{"compound": "diruthenium phosphide", "space_group": "Pnma", "method": "DFT (PBE)", "mean atomic volume [A^3/atom]": 13.3, "experimental value": "volume = 13.09 Å³/atom (diffraction)"}
{"compound": "Fe₅Co₂Si", "space_group": "Fm3̄m", "method": "r2SCAN meta-GGA", "mean atomic volume [A^3/atom]": 11.3}